With r2SCAN, we obtain for PtAg4 in Im-3m (in the PtHg4 lattice) a mean distance to the nearest neighbour of 2.729 Å and a mean distance from the Ag site to its 2 nearest neighbours of 2.729 Å.
With BLYP, we obtain for PtPdSi2 in Pmn21 (-3% biaxial strain in the (001) plane) a density of states within about 0.2 eV of the Fermi level of 0.309 states/eV per atom.
Calculations on hexagonal diamond Si in P63/mmc with PBEsol yield a volume of 20 Å³ per atom. Experimentally, Si (Fd-3m) has a volume of 20.02 Å³/atom (diffraction).
Calculations on BiSc2InN4 in P4/mmm with LDA yield a density of states within about 0.2 eV of the Fermi level of 0.120 states/eV per atom.
With PBEsol, we obtain for RuO2 in P42/mnm (+2.4% biaxial strain in the (001) plane, other dimensions held) a density of states within about 0.2 eV of the Fermi level of 0.636 states/eV per atom and a mean in-plane stress, positive in tension of 12.38 GPa.
With PBEsol, we obtain for YNbO4 in P21/c a theoretical smallest direct gap of 2.182 eV. Experimentally, YNbO4 (C2/c) has an optical gap of 4.4 eV (at an unstated temperature, from Tauc plots of transmittance, on a single crystal).
With PBEsol, we obtain for hexagonal La2O3 in P-3m1 a volume of 16 Å³ per atom. Experimentally, La2O3 (Ia-3) has a volume of 18.62 Å³/atom (diffraction).
Calculations on Mo2SSe2Te in Cm with PET-OMAD-S+D3(BJ) (machine-learned potential) yield a volume of 19 Å³ per atom.
With PBE, we obtain for MgGeN2 in R3m a volume of 12 Å³ per atom.
Calculations on NiAs2 in Fm-3m (+0.5% uniaxial strain along [110]) with PBEsol yield a density of 7.159 g/cm³, a mean distance to the nearest neighbour of 2.499 Å, a shortest distance from Ni to its first shell of neighbours of 2.499 Å, a longest distance from Ni to its first shell of neighbours of 2.510 Å and a mean transverse strain of -0.193 %. In the lab, unstrained NiAs2 (phase not stated) shows a density of 7.1 g/cm³.
With HSE06@PBE, we obtain for ordered Ga0.25Al0.75N in P-43m ((001) in-plane biaxial strain of +1%) a theoretical smallest direct gap of 4.497 eV. Experiment gives Ga0.25Al0.75N (alloy, wurtzite, P63mc) a band gap of 5.25 eV (film, 300 K, deep-UV photoluminescence).
Calculations on ordered Si0.5Ge0.5 in P3m1 (-1% [1-100] uniaxial strain) with Tersoff (force field) yield a volume of 21 Å³ per atom.
With r2SCAN, we obtain for zinc blende GaAs in F-43m a Poisson's ratio (Hill average) of 0.238, a Vickers hardness (empirical estimate) of 6.967 GPa, a longitudinal speed of sound in a polycrystal of 5.039 km/s, a transverse speed of sound in a polycrystal of 2.955 km/s and an elastic Debye temperature of 344.3 K. In experiments on GaAs (F-43m), the Poisson's ratio is 0.29 (sphalerite), the Knoop hardness is 731 kgf/mm² (298 K), the longitudinal speed of sound is 5.24 km/s, the transverse speed of sound is 3.35 km/s (single crystal, 300 K, piezoelectrically active shear mode) and the Debye temperature is 360 K (effective value at 300 K).
With PBEsol, we obtain for orthorhombic perovskite MgGeO3 ((001) in-plane biaxial strain of +1%) a volume of 9 Å³ per atom. In the lab, unstrained MgGeO3 (C2/c) shows a volume of 10.88 Å³/atom (293 K, diffraction).
With PET-OMat-S+D3(BJ) (machine-learned potential), we obtain for Sb2SeTe2 in C2/m a lowest optical phonon at the zone centre (negative if imaginary) of 29.84 cm⁻¹.
With HSE03, we obtain for a sheet of WMoSe4 (+3% biaxial strain in its plane) a theoretical smallest direct gap of 1.619 eV.
With revPBE, we obtain for NbP in Fm-3m a density of states within about 0.2 eV of the Fermi level of 0.768 states/eV per atom and an energy relative to the I41md structure of 394.6 meV/atom.
Calculations on SiO2 in C2 with Tersoff (force field) yield a volume of 19 Å³ per atom. Experimentally, SiO2 (P3221) has a volume of 12.56 Å³/atom (diffraction).
Calculations on AgCrO2 in C2/m (+0.75% biaxial strain in the (010) plane) with PBEsol yield a volume of 12 Å³ per atom. As measured, unstrained AgCrO2 (R-3m) has a volume of 11.90 Å³/atom (diffraction).
Calculations on rock salt CsBr with PBE yield a mean electronic relative permittivity of 2.499. In the lab, CsBr (CsCl structure, Pm-3m) shows an electronic permittivity of 2.78 (290 K).
Calculations on ZrGeO4 in P-4m2 with PBE (remark: without LO-TO splitting) yield a top optical phonon of 675 cm⁻¹. Experimentally, ZrGeO4 (I41/a) has a highest zone-centre phonon of 802 cm⁻¹ (powder, Raman spectroscopy).
Calculations on Ru5Ir in R32 (-3% [11-20] uniaxial strain) with MACE-MPA-0 (machine-learned potential) yield a volume of 14 Å³ per atom.
With PBEsol, we obtain for Mg2ZnCdO4 in P-4m2 (+2% uniaxial strain along [110]) (remark: doubtful) a hole mass (harmonic mean over directions) of 0.687 m_e.
With PBEsol, we obtain for HfZrO4 in Pmmn (+6.75% shear strain between [100] and [001]) an energy relative to the unstrained cell of 4.452 meV/atom and a shear stress of 1.795 GPa.